HSE06 predicts that Cd2Hg2ZnS5 in R3m (-0.75% biaxial strain in the (0001) plane) has a computed min. direct gap of 1.161 eV, an energy difference ΔE with respect to the unstrained lattice of 0.891 meV per atom and a direction-averaged in-plane stress σ<sub>ip</sub> (positive for tension) of -0.776 GPa.
In experiments on ZnSe0.5Te0.5 (alloy, F-43m), the band gap is 2.12 eV. r2SCAN+rVV10+SOC predicts that Zn2SeTe in P3m1 has a computed min. direct gap of 0.815 eV.
CAM-B3LYP gives orthorhombic WBi<sub>2</sub>O<sub>6</sub> in Aea2, orthorhombic (-0.75% [010] uniaxial strain) a computed min. direct gap of 6.235 eV.
r2SCANh predicts that monoclinic Nb<sub>2</sub>Ba<sub>2</sub>O<sub>7</sub> in C2/m, monoclinic (at 8 GPa) has a computed min. direct gap of 4.515 eV.
Measurements on unstrained AgGaSe2 (I-42d) find a band gap of 1.83 eV (direct). HSE06 predicts that chalcopyrite AgGaSe2 in I-42d (+1.6% uniaxial strain along [110]) has a computed min. direct gap of 1.385 eV, an energy difference ΔE with respect to the unstrained lattice of 1.075 meV per atom and a σ<sub>uniaxial</sub> (tensile > 0) of 0.854 GPa.
HSE06+D3(BJ) predicts that trigonal GaSbSSe<sub>2</sub> in P3m1, trigonal has a computed min. direct gap of 0.691 eV.
LDA gives rhombohedral PbCdF<sub>6</sub> in R-3, rhombohedral (same cell size and shape as CdRhF<sub>6</sub>) a computed min. direct gap of 1.880 eV.
SCAN+rVV10 predicts that trigonal ZrLiKF<sub>6</sub> in P312, trigonal has a computed min. direct gap of 7.799 eV.
Experiment gives unstrained ZnO (zinc blende, F-43m) a band gap of 3.27 eV. TM predicts that zinc-blende ZnO (+4.5% [001] uniaxial strain) has a computed min. direct gap of 0.470 eV.
Measurements on unstrained GaAgS2 (I-42d) find a band gap of 2.64 eV (300 K, direct, absorption). PBEsol gives tetragonal GaAgS<sub>2</sub> (under biaxial strain of +1.5% in the (110) plane) a computed min. direct gap of 0.872 eV.
PBEsol gives trigonal ScLiTe<sub>2</sub> in P-3m1, trigonal a computed min. direct gap of 1.092 eV.
r2SCAN+rVV10 predicts that cubic Sc<sub>3</sub>LuN<sub>4</sub> in P-43m, cubic has a computed min. direct gap of 2.708 eV.
HSE06+D3(BJ) gives BeZnS2 in P-4m2 (at 6 GPa) a computed min. direct gap of 4.056 eV.
LDA gives BeZnSn2As4 in I-42m (remark: doubtful: the gap is so narrow that the bands may be crossed or inverted) a computed min. direct gap of 0.091 eV.
Measurements on ScCuS2 (P3m1) find a smallest direct gap of 2.3 eV (optical absorption). HSE06 gives tetragonal ScCuS<sub>2</sub> in I-42d, tetragonal a computed min. direct gap of 2.532 eV.
r2SCAN gives hexagonal AgBaSb in P6<sub>3</sub>/mmc, hexagonal a computed min. direct gap of 0.765 eV.